First-principles data

At the TPSS level, Zr4C2TeSe [P-6m2, No. 187] shows a density of states within about 0.2 eV of the Fermi level of 0.221 states/eV per atom.

At the DFT (r2SCAN) level, Ti2HfScO4 [P2/m, No. 10] shows a mean distance from the O site to its 6 nearest neighbours of 2.195 Å.

At the DFT (PBEsol) level, Mn3CoNi2 [Pmmm] (remark: not the ground state) shows a longitudinal speed of sound in a polycrystal of 6.809 km/s, a transverse speed of sound in a polycrystal of 3.937 km/s and an elastic Debye temperature of 596.5 K.

According to r2SCAN+SOC, NbV5C2N4 [Amm2, No. 38] (in the unit cell of Ta5NbC2N4) has a density of states within about 0.4 eV of the Fermi level of 0.402 states/eV per atom.

According to DFT (r2SCAN), AuK4Cl3 [Pm-3m, No. 221] (remark: without LO-TO splitting) has a top optical phonon of 141 cm⁻¹.

According to DFT (LDA), IrAgK2Cl6 [P-3m1, No. 164] (uniaxially strained by +0.5% along [1-100]) has an energy relative to the unstrained cell of 0.033 meV/atom and a uniaxial stress, positive in tension of 0.145 GPa.

According to GFN1-xTB (tight binding), MnP-type NiSi (-1% biaxial strain parallel to (100)) (remark: doubtful: it relaxed to a cell whose proportions differ from the given one's by over 8%) has a volume of 14 Å³ per atom. Experiment gives unstrained NiSi (Pnma) a volume of 12.10 Å³/atom (diffraction).

According to r2SCAN-L, AuAgTa10 [C2/m, No. 12] has a density of states within about 0.4 eV of the Fermi level of 0.985 states/eV per atom.